Computed values

[DFT (PBEsol)] Mn2NiSSe2 (P3m1): formation energy per atom = -0.3 eV atom⁻¹
[rigid-ion Morse (force field)] ordered Sn0.25Si0.75O2 (Imm2): cell volume per atom = 9 Å3/atom
[SevenNet-l3i5 (machine-learned potential)] Ni4GeSi3 (P21), at 10 GPa: cell volume per atom = 11 Å3/atom
[DFT (PBE)] HfWTi2O8 (Cm) (remark: doubtful: it includes the strain energy of another functional's geometry): formation energy per atom = -2.8 eV atom⁻¹
[DFT (PBEsol)] In4GaYN6 (Cm) (remark: doubtful): directionally averaged hole effective mass (harmonic mean) = 1.825 m₀
[DFT (PBEsol)] Zn3Mn (Pm-3m) (remark: not the ground state): net spin moment = 0.6 Bohr magnetons per atom
[DFT-LDA] magnesium monoxide (P4/nmm): cell volume per atom = 15 Å3/atom [measured: MgO (Fm-3m): volume = 9.34 Å³/atom (300 K, diffraction)]
[DFT (PBE)] CrW2CN2 (Amm2), +0.5% uniaxial strain along [100]: cell volume per atom = 10 Å3/atom
[vdW-DF-cx] tin(IV) oxide (I4/m), -1.6% uniaxial strain along [001]: electron effective mass m* = 0.29 m₀ [measured: unstrained SnO2 (P42/mnm): electron mass = 0.3 m_e (density-of-states)]
[PBE+D3(BJ)] ordered Mo0.5W0.5STe (P-6m2), +1.5% biaxial strain in the (0001) plane: cell volume per atom = 21 Å3/atom
[r²SCANh] titanium(IV) oxide (P4_2/nmc): calculated minimum direct energy gap = 3.723 eV [measured: TiO2 (anatase, I41/amd): smallest direct gap = 3.5 eV]
[DFT-LDA] VRh3 (Pm-3m): calculated band gap = 0.0 eV
[DFT-LDA] Mn2PBr (P3m1) (remark: doubtful: the cell isn't fully relaxed): electronic DOS g(EF) = 0.885 states/eV per atom, Fermi velocity averaged over the Fermi surface = 1.369 10⁵ m/s, spin polarization ratio near the Fermi energy = 65.55 %, highest spin magnetic moment among all atomic sites = 0.809 μB
[MACE-MPA-0 (machine-learned potential)] CuAlCr4S8 (F-43m), -0.5% biaxial strain in the (111) plane: strain energy = 0.453 meV atom⁻¹, average in-plane stress (tensile positive) = -0.829 GPa
[DFT-LDA] LiBeP (P4/nmm), +1.5% biaxial strain in the (001) plane: strain energy = 3.199 meV atom⁻¹, average in-plane stress (tensile positive) = 2.679 GPa
[SevenNet-l3i5 (machine-learned potential)] MoMn3O8 (P2/m), +2% biaxial strain in the (001) plane: cell volume per atom = 11 Å3/atom
[DFT (PBE)] Ni2Ti2N3F3 (R3), +2% biaxial strain in the (0001) plane (remark: doubtful): directionally averaged hole effective mass (harmonic mean) = 3.237 m₀
[rVV10] WMo3O12 (Pm), +2.4% biaxial strain in the (001) plane: cell length a = 4.000 angstrom, cell length b = 3.820 angstrom, unit-cell parameter c = 13.68 angstrom, crystallographic density Dx = 5.273 g cm⁻³, ⟨dNN⟩ = 1.790 angstrom, shortest Mo–neighbor distance in the first coordination shell = 1.690 angstrom
[HSE06@PBE] zinc-blende ZnS (F-43m), +1% biaxial strain in the (001) plane, other dimensions held: calculated band gap = 3.3 eV [measured: unstrained ZnS (zincblende, F-43m): band gap = 3.66 eV (300 K, direct)]
[DFT (PBEsol)] SbOBr, sheet: cell length a = 3.780 angstrom, ⟨dNN⟩ = 2.529 angstrom, vertical height h between the lowest and highest atoms = 5.542 angstrom
[DFT (PBE)] FeCoNi (P3m1): formation energy per atom = 0.0 eV atom⁻¹
[DFT (PBEsol)] Mg14AlBi (P-6m2): near-Fermi-level density of states (DOS, window half-width ≈ 0.4 eV) = 0.417 states/eV per atom
[DFT (PBE)] ordered Sn0.375Ge0.625 (P3m1): cell length a = 4.299 angstrom, unit-cell parameter c = 14.22 angstrom, crystallographic density Dx = 5.248 g cm⁻³, ⟨dNN⟩ = 2.613 angstrom
[DFT (PBEsol)] Fe3SSe2 (P6_3/mmc) (remark: doubtful): net spin moment = 0.0 Bohr magnetons per atom
[DFT-LDA] NiCu5 (C2/m): near-Fermi-level density of states (DOS, window half-width ≈ 0.2 eV) = 0.401 states/eV per atom
[r2SCAN meta-GGA] Tl2As2SnS6 (P-3), -1.2% biaxial strain in the (0001) plane: cell volume per atom = 26 Å3/atom [measured: unstrained Tl2As2SnS6 (P-3): volume = 25.17 Å³/atom (diffraction)]
[DFT (PBE)] potassium orthostannate (P-1): cell volume per atom = 21 Å3/atom [measured: volume = 19.83 Å³/atom (diffraction)]
[PET-OMat-S (machine-learned potential)] SrRuO3 (Imma), +1.5% biaxial strain in the (001) plane, other dimensions held: strain energy = 5.876 meV atom⁻¹, average in-plane stress (tensile positive) = 4.882 GPa
[DFT (PBE)] MnCo7 (P4/mmm), +2% biaxial strain in the (110) plane, other dimensions held: net spin moment = 2.0 Bohr magnetons per atom
[DFT (PBEsol)] body-centered cubic zirconium, at 0.5 GPa: calculated band gap = 0.0 eV [measured: Zr (β (bcc), Im-3m) at ambient pressure: band gap = 0 eV (metallic, no gap)]
[DFT (PBEsol)] ordered In0.5Al0.5P0.5As0.5 (Pmm2), +2% uniaxial strain along [100]: electron effective mass m* = 0.10 m₀
[HSE06 hybrid DFT] GeSc2Se2Te2 (Imm2): calculated band gap = 0.9 eV